DFT results

Crystal  Symmetry  System  expt.  Method  Remark  Result
SiBCP(10-12) surface  P3m1  -  -  DFT (r2SCAN)  may be polar  surface energy 2.74 J/m²
K2CuAl3Te6  C2/c  -  -  DFT (r2SCAN)  -  B0 26 GPa
Cd2B9N9  P-1  -  -  r2SCAN, for the best-conducting or the mean polarisation  -  Epl of the lowest plasmon mode (best-conducting or average polarization) 1.66 eV
Li5SbO5  C2/m  start: HSE06  -  G0W0 from HSE06 with spin-orbit coupling  -  calculated energy band gap 6.53 eV
Pb2LuTaO6  R3  -  -  Meep, on r2SCAN with the gap of HSE06  -  wire-grid PER at 193 nm 33.3 dB; optical transmission through the wire-grid polarizer (WGP) at 193 nm 24 %
Sr2C12HF  P-6m2  -  -  DFT (r2SCAN)  -  shear modulus of elasticity 89 GPa; E 221 GPa
CaYIr3Pt  R3m  spin-orbit: if heavy  -  Eliashberg theory (on r2SCAN's linear response, with PBEsol's spin-orbit correction)  -  clean-limit coherence length (r2SCAN, with any SOC correction) 211 nm; r2SCAN Fermi-surface spread of the superconducting gap Δk, including any spin-orbit correction 65 %; λ⟨ω²⟩ (r2SCAN, with any SOC correction) 90 meV²
GeTe3  P4/mmm  (001) surface  -  r2SCAN+rVV10  perhaps lowered by a distortion  surface energy 0.28 J/m²
SrZrSb  P4/nmm  -  -  DFT (r2SCAN)  -  calculated density 5.63 g/cm3; E_hull (compound itself excluded from the hull) 88 meV/atom; cohesive energy per atom 4.20 eV per atom; total DOS at the Fermi energy 0.33 per eV per atom
MgBe4Se5  I-4  -  -  DD-r2SCANH with spin-orbit coupling  -  Eg^dir − Eg (DD-r2SCANH) 0.56 eV
β-PbTeO3  -  -  -  r2SCAN, from the elastic constants  -  polycrystalline longitudinal sound velocity 2.94 km s⁻¹; vt (polycrystal) 1.69 km s⁻¹; elastic Debye temperature 213 K
CaMg6Zn3  P63mc  -  -  DFT (r2SCAN)  -  atomic volume 22.1 A^3/atom
Tb3YN2  P63/mmc  -  -  DFT (r2SCAN)  4f moments left out  largest local moment 0.32 μ_B; magnetic polarization J 0.00 T; magnitude of the spin polarisation P at the Fermi energy 0.00 %; energy gain of the FM state over the most stable alternative spin configuration -8 meV per magnetic atom
Sr3Ca2YAlSn5O18  P21/m  gap: HSE06, wavelength: 589, thickness: 500  -  r2SCAN with independent particles and HSE06's gap, at long wavelengths  -  long-wavelength refractive index (IPA) 1.92; independent-particle birefringence Δn in the long-wavelength limit 0.059
Ni3GaTe2  R3m  -  -  r2SCAN+rVV10  -  B0 56 GPa
Zn15Al4O20  I-4  -  -  DFT (r2SCAN)  -  net spin moment 0.00 μB/atom
TaVP4  Pmc21  -  -  Meep, on r2SCAN  -  wire-grid PER at 365 nm 42.6 dB; optical transmission through the wire-grid polarizer (WGP) at 365 nm 61 %
Ta7Fe17Al8  Fm-3m  -  -  DFT (r2SCAN)  -  net spin moment 0.09 μB/atom
Sn5As6  R-3m  start: r²SCAN  -  G0W0 from r2SCAN  -  hot-electron lifetime at 2 eV (G0W0) 14.1 fs; single-shot GW inelastic MFP of excited electrons at 2 eV 10.8 nm; G0W0 hole lifetime at 2 eV 8.6 fs; G0W0 hole inelastic mean free path at 2 eV 6.0 nm; single-shot GW inelastic MFP of excited electrons at 5 eV 2.2 nm
HgTaO3  P-4c2  -  -  DFT (r2SCAN)  -  net spin moment 0.00 μB/atom
Ba2CuTe4  P-4m2  wavelength: 633, thickness: 10  -  r2SCAN, for the best-conducting or the mean polarisation  -  Epl of the lowest plasmon mode (best-conducting or average polarization) 2.21 eV
CuBe4O4F  P-3m1  -  -  r2SCAN+U  -  B0 191 GPa
Lu3Ge2Si2  Immm  -  -  DFT (r2SCAN)  -  net spin moment 0.00 μB/atom
3R-MoTe2  -  -  MoTe2 (P63/mmc): volume = 24.96 Å³/atom (diffraction)  r2SCAN+rVV10  -  atomic volume 25.8 A^3/atom
Y3Zr9Pt9Au3Sb16  P1  -  -  r2SCAN with independent particles and HSE06's gap  -  spread of the absorption onset energy E_onset between polarisations 0.04 eV; electronic contribution to the relative permittivity at the independent-particle level 24.04; maximum theoretical power conversion efficiency (PCE) of a solar absorber layer 30 nm thick 17.4 %; linear absorption coefficient at a wavelength of 589 nm 66.20 per μm
cubic double perovskite Sr2AlNbO6  -  -  -  hybrid DFT (HSE06)  -  net spin moment 0.00 μB/atom
Zn3Be11S13  P1  -  -  hybrid DFT (HSE06)  -  calculated energy band gap 2.44 eV
Na6Fe2ClO8F  Fm-3m  -  -  a learned potential, quasi-harmonic to first order, on a structure that the potential relaxed and DFT didn't  -  direction-averaged linear CTE at 300 K (MLIP) 20.5 ppm/°C; MLIP-predicted mode-averaged Gruneisen parameter at T = 300 K 1.10; thermal pressure coefficient at 300 K from a machine-learning potential 2.43 MPa/K; axial thermal expansivity along a at T = 300 K using a machine-learned force field 20.5 ppm/°C; linear thermal expansivity parallel to b at T = 300 K (machine-learned force field) 20.5 ppm/°C; thermal expansion coefficient along the c axis at 300 K from a machine-learned potential 20.5 ppm/°C
Cs7B12H12  Pm-3  -  -  DFT (r2SCAN)  -  formation energy per atom -0.34 eV per atom
Ba2HgS3  Pnma  -  -  DFT (r2SCAN)  -  net spin moment 0.00 μB/atom
Pd4Ag3Hg  Pmmm  -  -  DFT (r2SCAN)  -  formation energy per atom -0.12 eV per atom
PbGeTeSe  Pmn21  -  -  HSE06 with spin-orbit coupling  -  HSE06 spin-splitting energy ΔE at the CBM 2 meV; bandgap calculated using HSE06 with SOC 0.76 eV; VBM spin splitting (HSE06) 60 meV; offset of the smallest direct gap above the band gap from the HSE06 hybrid functional with spin-orbit interaction 0.12 eV; ΔE_valley (VBM, HSE06) 0.000 meV